o-SiP, r2SCAN+rVV10 optimized structure | HSE06 | calculated band gap 1.9 eV [expt.: band gap 1.71 eV]
OsSb2 in Pnnm | HSE06, corrected for spin-orbit coupling | calculated band gap 0.9 eV [expt.: band gap 0.2 eV]
perovskite KNiF3 in Pm-3m | r²SCAN+U | calculated band gap 5.1 eV [expt.: band gap 6.2 eV (cubic perovskite, approximate value)]
Ba6SbB3S12 in P21/c | MS2 | calculated band gap 2.9 eV
ottemannite Sn2S3 in Pnma | HSE06 | calculated band gap 1.6 eV [expt.: band gap 1.15 eV (powder, optical measurement)]
Th2Se5 in Pbcn, r²SCAN-relaxed geometry | an optimally tuned hybrid with spin-orbit coupling | calculated band gap 1.4 eV
scheelite-type EuWO4 | PBE | calculated band gap 0.2 eV
LaVI5O16 in P21/c, on the r2SCAN structure | HSE06 | calculated band gap 3.6 eV
orthorhombic ZnSb, r²SCAN-relaxed geometry | G0W0 from PBE | calculated band gap 0.4 eV [expt.: band gap 0.5 eV (298 K)]
BiMg2VO6 in Pnma | r²SCAN | calculated band gap 3.7 eV
chalcopyrite MgSiP2, r²SCAN-relaxed geometry | QSGW with the vertex | calculated band gap 2.4 eV [expt.: band gap 2.34 eV (chalcopyrite, UV-vis-NIR transmittance)]
FePS3 in C2/m, on the r2SCAN+rVV10 structure | B3LYP | calculated band gap 2.8 eV
chalcopyrite LiInTe2, r2SCAN+rVV10 optimized structure | HSE06 | calculated band gap 2.3 eV [expt.: band gap 1.5 eV (tetragonal, direct)]
CsHoZnTe3 in Cmcm | HSE06+D3 (remark: 4f levels left out) | calculated band gap 1.9 eV [expt.: band gap 2.12 eV (orthorhombic, approximate)]
FeI2 in P-3m1, at the r2SCAN+U+rVV10 geometry | r²SCAN0 | calculated band gap 3.7 eV
B20 FeSi | HSEsol | calculated band gap 0.3 eV [expt.: band gap 0.07 eV (cubic B20, single crystal, infrared reflectivity)]